According to HSEsol+SOC, TiCu₃LiTe₄ [P4̄3m] has a calculated band gap of 1.64 eV. Measurements on TiCu3LiTe4 (P-43m) find a band gap of 1.34 eV (powder, diffuse reflectance).
At the DFT-r2SCAN level, Zn₃Hg₂CdTe₆ [Pmm2] shows a calculated band gap of 0.73 eV.